gamma-TeO2 (P212121), Br substituting for O (next to 1 Te), 1 in 16
functional: PBEsol+SOC
remark: doubtful
computed largest eigenvalue gap in the neighborhood of the Fermi level: 1.445 eV
lab value: undoped TeO2 (amorphous): optical gap = 3.44 eV

monoclinic Cd2HgSe2Te (Cm)
functional: DFT-HSE06
computed largest eigenvalue gap in the neighborhood of the Fermi level: 0.757 eV
computed ε(lowest unoccupied) − ε(highest occupied): 0.757 eV

tetragonal BeZnS2 (P-4m2), P on the S site, 1 in 16
functional: DFT-HSE06
computed largest eigenvalue gap in the neighborhood of the Fermi level: 2.307 eV
computed ε(lowest unoccupied) − ε(highest occupied): 1.050 eV
total magnetic moment per cell: 1 Bohr magnetons
largest local magnetic moment (spin contribution): 0.311 Bohr magnetons

BaSi2-type strontium digermanide, neutral Ge monovacancy (site 1 of 3), 24-atom cell
functional: RS-DDH
computed largest eigenvalue gap in the neighborhood of the Fermi level: 0.240 eV
computed ε(lowest unoccupied) − ε(highest occupied): 0.240 eV

tetragonal CdZn4SSe4 (I-4m2)
functional: DD-r2SCANH
computed largest eigenvalue gap in the neighborhood of the Fermi level: 2.615 eV
computed ε(lowest unoccupied) − ε(highest occupied): 2.615 eV

K2H2AlOF5 (Cmcm)
functional: DD-r2SCANH
computed largest eigenvalue gap in the neighborhood of the Fermi level: 11.94 eV
computed ε(lowest unoccupied) − ε(highest occupied): 11.94 eV

cubic Cs2KRhCl6 (Fm-3m), neutral Cs-on-K antisite defect, 40-atom cell
functional: DFT-HSE06
computed largest eigenvalue gap in the neighborhood of the Fermi level: 3.340 eV
computed ε(lowest unoccupied) − ε(highest occupied): 3.340 eV

monoclinic BaPbHgO2Br2 (Cm), neutral Pb monovacancy, 28-atom cell
functional: MVS
computed largest eigenvalue gap in the neighborhood of the Fermi level: 2.404 eV
computed ε(lowest unoccupied) − ε(highest occupied): 1.053 eV

Ba3SrNb2O9 (P-3m1), H substituting for O (6-fold site), 1 in 18
functional: optB88-vdW
computed largest eigenvalue gap in the neighborhood of the Fermi level: 2.994 eV
computed ε(lowest unoccupied) − ε(highest occupied): 0.000 eV

half-Heusler TiPtGe, Ta on the Ti site, 1 in 8
functional: LAK
computed largest eigenvalue gap in the neighborhood of the Fermi level: 1.197 eV
computed ε(lowest unoccupied) − ε(highest occupied): 0.000 eV

tetragonal BeCdGe2P4 (I-4), Hg on the Cd site, 1 in 5
functional: HISS+SOC
computed largest eigenvalue gap in the neighborhood of the Fermi level: 2.024 eV
computed ε(lowest unoccupied) − ε(highest occupied): 2.024 eV

orthorhombic InAl4P4As (Imm2), neutral P monovacancy (site 2 of 4), 30-atom cell
functional: HISS
remark: doubtful
computed largest eigenvalue gap in the neighborhood of the Fermi level: 0.640 eV
computed ε(lowest unoccupied) − ε(highest occupied): 0.640 eV

NbOBrI2 (C2/m), neutral Br vacancy, 30-atom cell
functional: DFT-HSE06
remark: doubtful
computed largest eigenvalue gap in the neighborhood of the Fermi level: 0.992 eV

cubic double perovskite strontium aluminum niobate
functional: DD-RSH-CAM
computed largest eigenvalue gap in the neighborhood of the Fermi level: 5.856 eV
computed ε(lowest unoccupied) − ε(highest occupied): 5.856 eV

tetragonal magnesium boron nitride (Mg3BN3) (P4/mmm)
functional: AM05
computed largest eigenvalue gap in the neighborhood of the Fermi level: 0.266 eV
computed ε(lowest unoccupied) − ε(highest occupied): 0.266 eV

β-tin monotelluride, Fe on the Sn site, 1 in 16
functional: HISS
remark: doubtful
computed largest eigenvalue gap in the neighborhood of the Fermi level: 1.252 eV
computed ε(lowest unoccupied) − ε(highest occupied): 1.252 eV
lab value: undoped SnTe (NaCl type, Fm-3m): band gap = 0.18 eV (300 K)

orthorhombic MgZn3Sn2O8 (Imm2)
functional: HISS
computed largest eigenvalue gap in the neighborhood of the Fermi level: 4.042 eV
computed ε(lowest unoccupied) − ε(highest occupied): 4.042 eV

orthorhombic Sr3Sn2O7 (Cmcm)
functional: SOGGA11-X
computed largest eigenvalue gap in the neighborhood of the Fermi level: 6.187 eV
computed ε(lowest unoccupied) − ε(highest occupied): 6.187 eV

monoclinic nickel(II) tungstate (NiWO4) (P2/c), Sb on the W site, 12.5% Sb
functional: r2SCAN+rVV10
remark: not the ground state
computed largest eigenvalue gap in the neighborhood of the Fermi level: 1.512 eV
computed ε(lowest unoccupied) − ε(highest occupied): 0.000 eV
lab value: undoped NiWO4 (wolframite, P2/c): band gap = 2.97 eV

SnSSe, sheet
functional: DFT (LDA)
computed largest eigenvalue gap in the neighborhood of the Fermi level: 1.017 eV
computed ε(lowest unoccupied) − ε(highest occupied): 1.017 eV

tetragonal LaCu2BiO2Se2 (P4mm), In on the Bi site, 1 in 4
functional: DFT (LDA)
computed largest eigenvalue gap in the neighborhood of the Fermi level: 0.229 eV
computed ε(lowest unoccupied) − ε(highest occupied): 0.229 eV

orthorhombic lithium manganate(V) (Li3MnO4) (Pmn2_1)
functional: SOGGA
remark: doubtful
computed largest eigenvalue gap in the neighborhood of the Fermi level: 1.524 eV

tetragonal Ga2SSe2 (I4_1md)
functional: DFT-HSE06
computed largest eigenvalue gap in the neighborhood of the Fermi level: 2.837 eV
computed ε(lowest unoccupied) − ε(highest occupied): 2.837 eV

alpha-lithia
functional: B3LYP
computed largest eigenvalue gap in the neighborhood of the Fermi level: 7.236 eV
computed ε(lowest unoccupied) − ε(highest occupied): 7.236 eV
lab value: band gap = 8.0 eV

cubic lithium sulphide
functional: HSE06@PBE
computed largest eigenvalue gap in the neighborhood of the Fermi level: 4.306 eV
computed ε(lowest unoccupied) − ε(highest occupied): 4.306 eV

tetragonal CdZnS2 (I-4m2), Se on the S site (next to 2 Cd and 2 Zn), 1 in 16
functional: PBEsol+U
computed largest eigenvalue gap in the neighborhood of the Fermi level: 1.308 eV
computed ε(lowest unoccupied) − ε(highest occupied): 1.308 eV

orthorhombic indium monosulfide (InS) (Pnnm), Ir on the S site, 1 in 16
functional: r2SCAN+rVV10+SOC
computed largest eigenvalue gap in the neighborhood of the Fermi level: 0.842 eV
computed ε(lowest unoccupied) − ε(highest occupied): 0.000 eV
lab value: undoped InS (orthorhombic, Pnnm): band gap = 2.11 eV (single crystal, 10 K, optical absorption)

triclinic Cd6SSe4Te (P1), In on the Cd site (next to 1 S, 2 Se and 1 Te), 1 in 18
functional: DFT-HSE06
computed largest eigenvalue gap in the neighborhood of the Fermi level: 1.287 eV
computed ε(lowest unoccupied) − ε(highest occupied): 0.000 eV

monoclinic LiBaBO3 (P2_1/c)
functional: DFT-PBEsol
computed largest eigenvalue gap in the neighborhood of the Fermi level: 4.440 eV
computed ε(lowest unoccupied) − ε(highest occupied): 4.440 eV

wolframite InTaO4 (P2/c), Ir substituting for Ta, 1 in 4
functional: DFT-PBEsol
computed largest eigenvalue gap in the neighborhood of the Fermi level: 1.585 eV
computed ε(lowest unoccupied) − ε(highest occupied): 0.000 eV

MgBi2Te4 (R-3m), neutral Te-on-Bi antisite, 28-atom cell
functional: HSE06+D3(BJ)
computed largest eigenvalue gap in the neighborhood of the Fermi level: 0.294 eV
computed ε(lowest unoccupied) − ε(highest occupied): 0.000 eV

LiNbO3-type ZnGeO3 (R3c), Ga substituting for Zn, 1 in 8
functional: DFT-PBEsol
computed largest eigenvalue gap in the neighborhood of the Fermi level: 1.392 eV
computed ε(lowest unoccupied) − ε(highest occupied): 0.000 eV